With PBEsol, we obtain for rhombohedral O8 Si1 Sn3 in R-3 (-0.5% (0001) biaxial strain) a mean electron mass of 0.18 electron masses.
Calculations on hexagonal Mg3 S1 Se2 in P-6m2 with LDA (remark: doubtful) yield a mean electron mass of 0.41 electron masses.
Calculations on rhombohedral Br2 I2 Sn1 Sr1 in R3m with LDA yield a mean electron mass of 0.36 electron masses.
Calculations on trigonal Bi1 F1 Li1 N1 in P3m1 with rev-vdW-DF2 yield a mean electron mass of 0.30 electron masses.
With PBEsol, we obtain for orthorhombic Ga1 Nb1 O4 in Cmmm a mean electron mass of 0.60 electron masses.
Calculations on tetragonal Cl1 Cs1 I1 K1 in P4/mmm with GLLB-SC yield a mean electron mass of 0.45 electron masses.
With r2SCAN, we obtain for tetragonal Al1 In2 Sb3 in I-4m2 a mean electron mass of 0.04 electron masses.
With TASK, we obtain for hexagonal Al2 B1 N3 in P6_3mc a mean electron mass of 0.46 electron masses.
With PBEsol, we obtain for trigonal K3 Na1 O8 Te2 in P-3m1 a mean electron mass of 0.54 electron masses.
With mBJ, we obtain for trigonal Al1 B1 N2 in P3m1 (at p = 16 GPa) (remark: doubtful) a mean electron mass of 0.53 electron masses.
Calculations on GeSn2N4 in Pm with GLLB-SC yield a mean electron mass of 0.17 electron masses.
With PBE, we obtain for Pb2SnS4 in Ama2 (remark: doubtful) a mean electron mass of 0.80 electron masses.
Calculations on monoclinic Al1 Ga3 O6 in Cm (-0.5% (001) biaxial strain) with PBEsol yield a mean electron mass of 0.27 electron masses.
With PBEsol, we obtain for Mg3MnO4 in Pm-3m (-2% biaxial strain in the (001) plane) a mean electron mass of 0.34 electron masses.
With PBE+D3(BJ), we obtain for monoclinic Br1 I3 S4 Sb4 in Pm (+1% strain applied along the [001] axis) a mean electron mass of 0.35 electron masses.
Calculations on a sheet of ZnCdP2S6 (+2% biaxial strain in its plane) with GLLB-SC yield a mean electron mass of 0.28 electron masses.
Calculations on gamma-InSe in R3m (-0.8% strain applied along the [11-20] axis) with PBE+D3(BJ) yield a mean electron mass of 0.07 electron masses. Experiment gives unstrained InSe (gamma polytype, rhombohedral, R3m) an electron mass of 0.138 m_e (in the basal plane, cyclotron mass measurement).
With PBE, we obtain for monoclinic In1 N8 Sc7 in P2/m (-3% (001) biaxial strain) (remark: doubtful: the gap is so narrow that the bands may be inverted) a mean electron mass of 0.24 electron masses.
Calculations on BaSnHf2O6 in Pmm2 with RPBE yield a mean electron mass of 0.90 electron masses.
Calculations on LiAuO in Fddd with PBE yield a mean electron mass of 1.38 electron masses.
With r2SCAN, we obtain for tetragonal Lu2 Mg1 O4 in I4/mmm a mean electron mass of 0.51 electron masses.
With PBE+D3(BJ), we obtain for rhombohedral Al1 Cu1 Se2 in R-3m a mean electron mass of 0.35 electron masses.
Calculations on La2GeCl2 in R-3m with rev-vdW-DF2 yield a mean electron mass of 0.35 electron masses.
Calculations on monoclinic Mg1 O4 Si1 Zn1 in C2/m (-3% strain applied along the [010] axis) with r2SCAN yield a mean electron mass of 0.38 electron masses.
With LDA, we obtain for monoclinic Hg6 O7 Si2 in C2/m (+1.6% [100] uniaxial strain, lateral dimensions fixed) a mean electron mass of 1.99 electron masses.
With LDA, we obtain for monoclinic Al1 Ga1 O3 in Cm (sheared by +2.4% between the [001] and [010] axes) a mean electron mass of 0.30 electron masses.
Calculations on monoclinic Al1 In1 N6 Sc4 in C2/m with PBE yield a mean electron mass of 0.40 electron masses.
With PBE, we obtain for rhombohedral Hf1 O6 Pb2 Ti1 in R3m a mean electron mass of 1.35 electron masses.
Calculations on SiC in P3m1 (+1% uniaxial strain along [0001]) with PBEsol yield a mean electron mass of 0.35 electron masses. In experiments on unstrained SiC (phase not stated), the electron mass is 0.6 m_e.
Calculations on monoclinic Ge1 Hf2 O8 Ti1 in Cm with PBEsol yield a mean electron mass of 5.43 electron masses.
With PBE, we obtain for CSi3O8 in C2 a mean electron mass of 0.92 electron masses.
Calculations on rhombohedral Al1 Ga2 In1 S6 in R3 with PBEsol yield a mean electron mass of 0.11 electron masses.